Simulation summary

According to r2SCANh, TeO3 (R-3c) has a calculated least direct gap of 2.91 eV, a calculated band gap with spin-orbit coupling of 2.91 eV, a density of 6.40 g/cm³ and an energy above competing phases of -55 meV/atom. Experimentally, TeO3 (R-3c) has a band gap of 3.25 eV (VF3-type rhombohedral (phase I, beta-TeO3), powder) and a density of 5.1 g/cm³. At the r2SCAN+U level, Ca3BeV12O32 (P1) shows a calculated band gap of 0.9 eV. At the DFT-r2SCAN level, the La2Ni2Ga (010) surface (Immm) (NM calculation) shows a work function of 3.5 eV. According to DFT-r2SCAN, the LiPb3SiSe4Br3 (11-20) surface (P3m1) has a surface energy of 0.1 J/m². According to r2SCAN+rVV10, Cs2AgSbBr6 double perovskite (Fm-3m) has an energy of formation of -1.2 eV per atom. At the r2SCAN+U level, Zn4FeAlO7 (P2/m) shows a density of 3.44 g/cm³ and an energy above competing phases of 168 meV/atom. At the DFT-r2SCAN level, the rhombohedral BaTiO3 (10-10) surface shows a surface energy of 1.0 J/m². At the DFT-r2SCAN level, the (10-11) surface of Pd8InB (P3m1) shows a surface energy of 1.5 J/m². At the r2SCAN+rVV10 level, Al2TiSe4 (P-3m1) shows a density of 4.20 g/cm³, an energy above competing phases of 53 meV/atom, a cohesive energy of 4.36 eV/atom and a states at Fermi level of 0.05 per eV per atom. According to DFT-HSE06, Al2HfO5 (P2/m) has a calculated band gap of 5.6 eV. At the the study of a defect in HSE06 (with r2SCAN's lattice and size correction) level, the point defect F_O in β-B2O3 (Cmc21) shows a dopant donor level below the conduction-band bottom, by HSE06 of 4.65 eV, a defect's acceptor level by HSE06, above the valence-band top of 5.98 eV and a defect's deepest level by HSE06, from the nearer band edge of 4.65 eV. At the RPBE level, the (100) surface of Ca2LaRu2O7 (Cmc21) shows an adsorption energy of H by RPBE of -0.24 eV, an adsorption energy of OH by RPBE of -0.26 eV and an adsorption energy of H less that of OH by RPBE of 0.02 eV. According to r2SCANh, Cu16CdGa15Se16S15At (P1) has an energy of formation of -0.7 eV per atom. At the DFT-r2SCAN level, the Hf5Si4 (102) surface (P41212) shows a work function of 4.0 eV. According to DFT-r2SCAN, the LiCrSiO4 (010) surface (Pnma) has a surface energy of 1.2 J/m². At the an estimate of Ce³⁺'s light (PBEsol ΔSCF and a learned potential's force constants, scaled to measurement) level, LiBaMgSiN3 (C2/m) shows an estimated energy of Ce³⁺'s 5d-4f emission of 2.67 eV. According to r2SCAN+U+rVV10, Cu2Si3O7 (P21/m) has a net moment of 0.0 μB per atom. At the DFT-r2SCAN level, the point defect C_i in NaPd7 (P63/mmc) shows a binding energy of one added C atom of -0.05 eV, a volume that one added C atom takes up of 8.7 Å³ and a change of the cell's net moment with one C atom added of -4.69 μB. At the DFT-r2SCAN level, the InGa3Se5 (001) surface (P1) (remark: may be polar) shows a surface energy of 0.4 J/m². At the DFT-r2SCAN level, cubic Rb2Se shows a density of 3.18 g/cm³, an energy above competing phases of -180 meV/atom and a cohesive energy of 2.60 eV/atom. As measured, it has a density of 3.22 g/cm³ and a cohesive energy of 2.78 eV per atom (heats of formation). According to DFT-r2SCAN, SrMg15O16 (Im-3m) has a bulk modulus of 157 GPa. According to a learned potential, on slabs that it relaxed and DFT didn't, BiAs3O6 (P21212) has a mean surface energy of the equilibrium shape, from slabs that a learned potential relaxed and DFT didn't of 0.26 J/m², a share of the equilibrium shape on its main form of face, from slabs that a learned potential relaxed and DFT didn't of 52 %, a flatness of the equilibrium shape, from slabs that a learned potential relaxed and DFT didn't of 1.21, an elongation of the equilibrium shape, from slabs that a learned potential relaxed and DFT didn't of 2.2 and a sphericity of the equilibrium shape, from slabs that a learned potential relaxed and DFT didn't of 0.81. According to RPBE, the Ta6Ga2Ge9As (001) surface (C2) has an adsorption energy of whole N2 in RPBE of -0.60 eV. At the r2SCAN+rVV10 level, LiBaTeI (P-3m1) shows a net moment of 0.0 μB per atom.